How well do first-principles methods describe Hg2GeTe4 (I-4)?

### Lattice thermal conductivity at 300 K
| source | value | notes |
|---|---|---|
| Boltzmann equation in r2SCAN+rVV10 | 1.09 W/(m K) | calculated |
| Boltzmann equation in r2SCAN | 1.05 W/(m K) | calculated |
| measured | 1 W/(m K) | thermal conductivity, polycrystal, 323 K, less the electrons' part |

### Band gap
| source | value | notes |
|---|---|---|
| GAM | 0.17 eV | calculated |
| HSE06 | 0.79 eV | calculated |
| PBEsol | 0.00 eV | calculated |
| mBJ | 0.69 eV | calculated |
| G0W0 with spin-orbit coupling | 0.60 eV | calculated |
| vdW-DF3-opt2 | 0.00 eV | calculated |
| r2SCAN+rVV10 | 0.43 eV | calculated |
| r2SCAN+SOC | 0.20 eV | calculated |
| optB88-vdW | 0.00 eV | calculated |
| r2SCANh | 0.92 eV | calculated |
| DSH | 0.91 eV | calculated |
| HSEsol | 0.79 eV | calculated |
| Hartree-Fock | 6.02 eV | calculated |
| r2SCAN | 0.46 eV | calculated |
| measured | 0.4 eV | polycrystal, Goldsmid-Sharp estimate from the measured Seebeck maximum |